DFT results

[r²SCAN] Zr5ReOs4 [R-3m]: magnetic moment = 0.00 Bohr magnetons per atom
[HSE06] Ge4Se5Sn [R3m, No. 160]: computed minimum direct band gap = 0.56 eV
[r²SCAN+rVV10] As2Cs5PSn [Pnma, No. 62]: incompressibility = 17 GPa
[at 0 K, r²SCAN+rVV10] BaSr2CaSnSeS4 [Cmc21]: largest clamped electro-optic coefficient = 35.47 pm/V, clamped Pockels figure of merit n³r maximised over direction = 538.4 pm/V, maximum clamped n³r/ε (ε along the applied field) = 24.25 pm/V
[r²SCAN] PtSr2 [I4/mcm, No. 140], (110) facet: work function Φ = 2.54 eV
[r²SCAN+U] Cu4ZnTa2SbO12 [P1]: volume = 10.9 A^3/atom
[r²SCAN+rVV10] Ca2LaN2 [P-3m1, No. 164], (0001) facet: E_surf = 0.54 J/m²
[r²SCAN] YScSe2 [R-3m], (10-14) surface: work function Φ = 2.89 eV
[r²SCAN] BiLaNi [F-43m, No. 216], (100) facet, non-spin-polarized (remark: may be polar): E_surf = 0.87 J/m²
[HSEsol] Ga4S4Sn [Pa-3, No. 205] (remark: without LO-TO splitting): maximum zone-center phonon frequency (no LO-TO splitting) = 374 cm-1
[rev-vdW-DF2] AlSbTe [Pnma, No. 62]: ρ = 4.97 g/cm³, decomposition energy (negative if stable) = 16 meV per atom
[a model fitted to full electron-phonon transport (PBEsol, on bands fitted to HSE06's)] GeIn2P4Zn [I-42m, No. 121], carriers: electrons: optimized power factor S²σ for electron doping (directional mean, model calibrated on full matrix elements) = 23 μW/(cm K²)
[r²SCAN+DMFT at 600 K with a U on the anions] Ni7O8 [Cmmm], double counting: following, bands: r2scan, kelvin: 600, wavelength: 633: DMFT reflectance at 633 nm = 13 %, DMFT absorption coefficient at 633 nm = 5.2 per μm, photon energy at α = 5 × 10⁴ cm⁻¹ for an insulator in DMFT = 1.9 eV, DMFT solar absorptance of an insulating film 200 nm thick = 53 %
[r²SCAN+rVV10] As4NiSe8Tl2 [P-1, No. 2], (011) facet, non-spin-polarized: VBM depth below vacuum = 5.20 eV
[r²SCAN] YMgAu4 [F-43m]: formation enthalpy = -0.52 eV per atom
[r²SCAN+rVV10] HfMgSe2 [P63/mmc, No. 194]: computed band gap = 0.49 eV
[HSE06] CoS2Zn [P-4m2, No. 115]: computed minimum direct band gap = 3.14 eV
[G0W0 from r²SCAN] BaO7P2Pd [Pnma, No. 62]: computed difference between the direct and fundamental G0W0 band gaps without excitonic effects = 0.02 eV
[r²SCAN+rVV10] RbNa2Bi [Fm-3m]: formation enthalpy = -0.51 eV per atom
[r²SCAN] Nowotny–Juza AsLiMg: incompressibility = 47 GPa
[r²SCAN+rVV10] tetragonal strontium titanium trioxide [I4/mcm, No. 140], (010) facet: VBM depth below vacuum = 6.57 eV; vs lab value: SrTiO3 (cubic perovskite, Pm-3m): ionisation energy = 7.5 eV ((001) face, photoelectron spectroscopy)
[r²SCAN] Al3B8 [Cmmm, No. 65]: computed band gap = 0.00 eV
[r²SCAN] BaLaScTaO6 [F-43m]: volume = 13.6 A^3/atom
[r²SCAN+rVV10] CuZn2AlTe4 [I-42m]: volume = 27.6 A^3/atom
[HSE06] O6PtTeZn [P42nm, No. 102]: magnetic moment = 0.00 Bohr magnetons per atom
[r²SCAN+rVV10] AlFeH6Na [P42/mmc, No. 131]: volume = 8.3 A^3/atom
[r²SCAN+rVV10] CdGeSe3 [C2221, No. 20]: formation enthalpy = -0.46 eV per atom
[r²SCAN] BiLaO4 [Cmc21, No. 36]: shear modulus G = 53 GPa, Young's modulus of elasticity = 136 GPa
[r²SCAN+U] Li2VO2 [P-3m1]: shear modulus G = 87 GPa, Young's modulus of elasticity = 211 GPa
[r²SCAN] Ge3Nb2Zr3 [P63/mcm, No. 193], spin-orbit: if heavy: ρph(300 K) along the best-conducting direction (r2SCAN, SOC-corrected where applicable) = 32.97 μΩ cm, r2SCAN electrical resistivity anisotropy ratio (max/min, including any SOC correction) = 3.31, ρph(77 K) from Ziman's formula (r2SCAN, with any SOC correction) = 9.08 μΩ cm, d ln ρe-ph/dT at T = 300 K (r2SCAN, SOC-corrected where applicable) = 0.366 % per K, Drude momentum relaxation time of electrons at 300 K in r2SCAN, with any spin-orbit coupling correction included = 10.8 fs, ωp (r2SCAN + SOC correction, if any) = 2.71 eV
[r²SCAN+rVV10 with independent particles and HSE06's gap, at long wavelengths] patronite vanadium tetrasulphide [C2/c, No. 15]: long-wavelength birefringence in the independent-particle approximation = 0.240, index of refraction n(λ → ∞) at the independent-particle level = 2.54
[r²SCAN] Co2Ge2H3La3O [Imm2, No. 44]: ρ = 6.44 g/cm³, E_coh = 4.63 eV per atom, electronic DOS g(EF) = 0.368 per eV per atom